Compound, Symmetry, Case, measured, Functional, Remark, Result
chalcopyrite MgSiAs2, -, -, band gap 1.83 eV, r²SCAN, -, computed largest eigenvalue gap in the neighborhood of the Fermi level 1.567 eV; computed energy of the lowest unoccupied state relative to the highest occupied state 1.567 eV
AlIn2GaAs2Sb2, "Pmm2, orthorhombic", -, -, GGA-PBEsol, -, cell parameter a 4.292 angstrom; b 8.680 angstrom; lattice constant c 6.114 angstrom
Cd2HgSTe2, "Imm2, orthorhombic", "(010) surface, 4.5 Å film", -, r²SCAN, -, mean nearest-neighbour (NN) spacing 2.628 angstrom; film thickness measured between the outermost atomic centers 3.628 angstrom; closest atom–atom distance 2.461 angstrom
Ba2Sr2HfNbTi2O12, "P-4m2, tetragonal", -, -, GGA-PBEsol, doubtful, electronic density of states near the Fermi level (within about 0.4 eV) 0.165 states/eV per atom
W2Mo2SeTe7, "Pm, monoclinic", -, -, LDA, -, computed energy gap 0.73 eV
Ga2AlAs3, Imm2, -, -, rSCAN, doubtful: it includes the strain energy of another functional's geometry, enthalpy of formation -0.52 eV atom⁻¹
Cd3HgTe4, "P3m1, trigonal", "bismuth replacing mercury (site 1 of 2), 25% Bi", -, PBEsol+D3(BJ), -, computed energy of the lowest unoccupied state relative to the highest occupied state 0.000 eV
TiMo3C2N2, "P-3m1, trigonal", "(11-20) surface, 5.7 Å film", -, r²SCAN, -, work function Φ 3.87 eV
MgCd3Zn2S6, "P3m1, trigonal", -, -, PBEsol0, -, computed largest eigenvalue gap in the neighborhood of the Fermi level 3.103 eV; computed energy of the lowest unoccupied state relative to the highest occupied state 3.103 eV
In6Se3Te2S, -, sheet, -, GGA-PBEsol, -, cell parameter a 7.038 angstrom; mean nearest-neighbour (NN) spacing 2.636 angstrom; height difference Δz between the highest and lowest atoms 5.529 angstrom; mean In–neighbor distance (4 nearest neighbors) 2.707 angstrom
Li4CdP2, R-3m, "(11-20) surface, 8.7 Å film", -, r²SCAN, -, ionization potential (IP) 4.39 eV
tetrataenite (NiFe), -, "(101) surface, 10.3 Å film", -, LDA, -, electronic density of states near the Fermi level (within about 0.2 eV) 0.921 states/eV per atom; spin polarization near EF -60.54 %; highest spin magnetic moment among all atomic sites 2.759 Bohr magnetons
W3Ag2, Fmmm, "(010) surface, 6.7 Å film", -, GGA-PBEsol, -, mean nearest-neighbour (NN) spacing 2.692 angstrom; film thickness measured between the outermost atomic centers 4.623 angstrom; closest atom–atom distance 2.620 angstrom
CoAg, "R-3m, rhombohedral", "(11-20) surface, 6.8 Å film", -, GGA-PBE, -, electronic density of states near the Fermi level (within about 0.2 eV) 1.077 states/eV per atom; spin polarization near EF -68.81 %; highest spin magnetic moment among all atomic sites 1.874 Bohr magnetons
CuS2, "Pa-3, cubic", "neutral copper vacancy, 24-atom cell, S-rich", -, GGA-PBE, -, defect formation energy 0.60 eV
WMoN2, "P3m1, trigonal", "neutral interstitial carbon, 36-atom cell, from the pure elements", -, LDA, -, defect formation energy 1.07 eV
CdHgZnTe3, Imm2, "(010) surface, 6.7 Å film", -, WC, -, EA 3.59 eV
Sn4S3Se5, "Pm, monoclinic", -, -, HSE03, -, computed energy gap 1.04 eV
TaReS4, "Pm, monoclinic", -, -, PBE+D3(BJ), -, cell parameter a 5.507 angstrom; b 3.182 angstrom; lattice constant c 6.305 angstrom; mass density 7.800 g/cm³; mean nearest-neighbour (NN) spacing 2.401 angstrom; cell angle beta (conventional cell) 107.4 °
InGaAl3As5, R3m, -, -, MACE-MPA-0 (machine-learned potential), -, mean atomic volume 24.6 A^3/atom
zinc-blende GaN, -, "phosphorus replacing nitrogen, 1 in 16", "undoped GaN (zincblende, F-43m): band gap 3.3 eV (0 K, direct)", rSCAN, -, computed largest eigenvalue gap in the neighborhood of the Fermi level 1.847 eV; computed energy of the lowest unoccupied state relative to the highest occupied state 1.847 eV
hcp Zn, P63/mmc, "(10-10) surface, 9.1 Å film", "Zn (P63/mmc): mean surface energy 0.83 J/m² (solid-vapor, at the melting point)", LDA, doubtful: it includes the strain energy of another functional's geometry, E_surf 1.12 J m⁻²
hcp Pb, P63/mmc, "(0001) surface, 14.9 Å film", Pb (Fm-3m): mean surface energy 0.56 J/m² (generally measured just below the melting point), PET-OMat-S (machine-learned potential), -, E_surf 0.25 J m⁻²
Ge2SeS, "Pm, monoclinic", -, -, rev-vdW-DF2, -, incompressibility 41 GPa